Computed values

Calculations on the Zr-Zn-Ga compound Zr$_2$ZnGa$_5$ (Cmmm, no. 65) with HSE06 yield a computed VBM–CBM gap of 0.00 eV.

With HISS, we obtain for H$_2$I$_3$ (Fdd2, no. 43) a computed VBM–CBM gap of 0.00 eV.

With PBEsol0+SOC, we obtain for GeHfO$_4$ (P2$_1$/c, no. 14) a computed VBM–CBM gap of 5.11 eV.

With HSE12+SOC, we obtain for the Ca-Pt-Ag compound Ca$_6$PtAg (Amm2, no. 38) (+2.25% [010] uniaxial strain) a computed VBM–CBM gap of 0.00 eV.

Calculations on SbTe2Se3 (Pm) with HSE06 (remark: doubtful: it relaxed to a cell whose proportions differ from the given one's by over 8%) yield a computed VBM–CBM gap of 0.00 eV.

Calculations on tin cadmium telluride (SnCd$_2$Te$_3$) (Pmn2$_1$, no. 31) with HSE12s yield a computed VBM–CBM gap of 1.80 eV.

With r2SCAN, we obtain for Zn2InPN4 (I-4) (on the lattice of Zn2GaPN4) a computed VBM–CBM gap of 2.30 eV.

With HSEsol, we obtain for Mg4SiGe3N8 (P1) a computed VBM–CBM gap of 4.53 eV.

With HSE06, we obtain for magnesium molybdenum tungsten selenide (Mg$_2$MoWSe$_8$) (C2, no. 5) a computed VBM–CBM gap of 0.39 eV.

With HSE06+D3(BJ), we obtain for rhombohedral WS$_2$ a computed VBM–CBM gap of 1.59 eV. Experiment gives WS2 (R3m) an optical gap of 2.07 eV (3R).

With optB86b-vdW, we obtain for cobalt copper nitride (Co$_3$CuN) (Pm$\bar{3}$m, no. 221) a computed VBM–CBM gap of 0.00 eV.

With revTPSS, we obtain for silver aluminum selenide (AgAlSe$_2$) (P3m1, no. 156) (+0.75% [1$\bar{1}$00] uniaxial strain) a computed VBM–CBM gap of 1.08 eV. In the lab, unstrained AgAlSe2 (I-42d) shows a band gap of 2.55 eV.

With HISS+SOC, we obtain for tantalum selenide (TaSe$_2$) (P$\bar{6}$m2, no. 187) (-2% biaxial strain parallel to (0001)) a computed VBM–CBM gap of 0.00 eV. As measured, unstrained TaSe2 (phase not stated) has a band gap of 0 eV (a metal, no gap).

Calculations on ZnSiSe$_3$ (R$\bar{3}$, no. 148) with HSE06+D3(BJ) yield a computed VBM–CBM gap of 1.52 eV.

Calculations on ZnCN$_2$ (R$\bar{3}$m, no. 166) (-2.4% biaxial strain parallel to (11$\bar{2}$0)) with HSE06 yield a computed VBM–CBM gap of 3.31 eV. In the lab, unstrained ZnCN2 (I-42d) shows a band gap of 4.32 eV (indirect gap).

With HSE06, we obtain for the Ta-V-Pd-Al compound TaVPd$_2$Al$_2$ (P$\bar{4}$m2, no. 115) a computed VBM–CBM gap of 0.18 eV.